BiCoMn2O6 [P-3m1] | r2SCAN+U+rVV10 (remark: the magnetic order is undecided) | magnetic moment per atom: 1.00 μB/atom
IrSbP [Pbca] | DFT-r2SCAN | density ρ: 10.35 g/cm3 | energy above the lowest-energy combination of other phases: 6 meV atom⁻¹ | cohesive energy of the solid: 4.97 eV per atom
K2Fe8O13 [R-3m] | r2SCAN+U | density ρ: 4.18 g/cm3 | energy above the lowest-energy combination of other phases: 27 meV atom⁻¹ | Fermi-level density of states: 0.16 per eV per atom
Ti3TaC4 [P4/mmm] | DFT-r2SCAN | density ρ: 7.43 g/cm3 | energy above the lowest-energy combination of other phases: 12 meV atom⁻¹ | cohesive energy of the solid: 7.51 eV per atom | Fermi-level density of states: 0.21 per eV per atom
InSi2Sb [P-3m1] | r2SCAN+rVV10 | mean atomic volume: 25.3 Å³/atom
ReSeS [P-1] | DFT-HSE06 | calculated band gap: 1.79 eV [experimental value: ReSeS (alloy, P-1): optical gap 1.39 eV (exciton peak in optical absorption)]
Fe7O11 [C2/c] | r2SCAN+U | mean atomic volume: 10.1 Å³/atom
CoScSe [Pnma] | r2SCAN+rVV10 | density ρ: 6.97 g/cm3 | cohesive energy of the solid: 4.80 eV per atom | Fermi-level density of states: 0.058 per eV per atom
SrC2 [P2/c] | DFT-HSE06 | calculated direct gap E_g^dir: 1.19 eV
alpha-PbO2-type GeO2 [Pbcn] | DFT-r2SCAN | calculated direct gap E_g^dir: 2.81 eV [experimental value: GeO2 (rutile, P42/mnm): band gap 4.68 eV]
Nb3Ni2Si3 (001) surface [Cmcm], no spin | DFT-r2SCAN | work function Φ: 4.98 eV
KTiO2 [R-3m], double counting: following, bands: r2scan, kelvin: 600 | r2SCAN+DMFT at 600 K, paramagnetic | charge gap of the paramagnetic DMFT solution: 0.0 eV | largest dynamically screened local magnetic moment along a single axis in the paramagnetic phase (DMFT): 0.63 Bohr magnetons | largest DMFT instantaneous local moment m_inst along the spin quantisation axis: 1.32 Bohr magnetons